Simulation summary

OsOCl2 in Immm by vdW-DF3-opt2 -> mean atomic volume 18.2 Å³/atom
ZrTi2TaN4 in R3m by LDA -> DOS near E_F (about ±0.2 eV) 0.393 states/eV per atom
Cd3PBrI2 in Pm by DSH -> computed minimum direct band gap 2.877 eV
diindium sulfide in Cmcm, biaxially strained by -4.5% in the (001) plane by SCAN+rVV10 -> computed energy gap 0.00 eV
Ru7Cu in Fm-3m by PBEsol -> ρ(300 K) 24.0 μΩ-cm
SiSSe in Ima2, at a pressure of 8 GPa by HSE06+D3 -> computed minimum direct band gap 3.056 eV
Cd3Zn4Se7 in R3m, biaxially strained by +2% in the (0001) plane by HSE06 (remark: without LO-TO splitting) -> highest Γ-point phonon frequency 236 cm^-1
ordered HgS0.75Te0.25 in P3m1 by Stillinger-Weber (force field) -> lowest ω_opt(Γ) (< 0 if imaginary) 31.49 cm^-1
L12 ZrRh3 in Pm-3m by HSE06 -> mean atomic volume 15.0 Å³/atom; vs measured: volume = 14.68 Å³/atom (diffraction)
indium monoantimonide-I, under uniaxial strain of +1% in the [110] direction by r2SCAN -> computed energy gap 0.00 eV; vs measured: unstrained InSb (ZnS type, F-43m): band gap = 0.17 eV (298 K)
MgLu2GeO6 in R3 by TASK -> computed minimum direct band gap 6.242 eV
ordered Hf0.25Zr0.5Ti0.25O2 in I-42m, biaxially strained by +1% in the (001) plane by SevenNet-l3i5 (machine-learned potential) -> ΔE vs. the undeformed cell 3.146 meV per atom, mean in-plane stress σ_∥ (positive = tensile) 4.422 GPa
Ba2SrRuO6 in I4/m, biaxially strained by -1% in the (001) plane by vdW-DF2 (remark: not the ground state) -> DOS near E_F (about ±0.2 eV) 0.493 states/eV per atom, spin polarization near the Fermi level 94.91 %, largest on-site spin moment 1.200 μ_B
YNi2Ga4 in I4/mmm by r2SCAN -> mean atomic volume 15.2 Å³/atom
Na4CuI5 in Immm by SCAN (remark: doubtful: it includes the strain energy of another functional's geometry) -> E_form -1.25 eV atom⁻¹
InAl3P2Sb2 in P3m1 by r2SCAN -> lattice parameter a 4.182 Å, unit-cell parameter c 13.81 Å, volumetric mass density 3.979 g cm⁻³, average nearest-neighbor distance ⟨d_NN⟩ 2.519 Å